HfZr5GaSb2 in Amm2, -2% biaxial strain in the (001) plane by PBEsol => mean atomic volume 20.7 Å³ per atom
layered hexagonal MgMoN2 by PET-OMat-S (machine-learned potential) => mean atomic volume 9.8 Å³ per atom; vs measured: volume 9.68 Å³/atom (298 K, diffraction)
In4AlN4Sb in R3m, -1% biaxial strain in the (0001) plane by PET-MAD-S 1.6 (machine-learned potential) => mean atomic volume 17.4 Å³ per atom
YCu4Al2 in I4/mmm, No. 139, ε_biax = -3.6% in the (001) plane by r2SCAN => mean atomic volume 13.9 Å³ per atom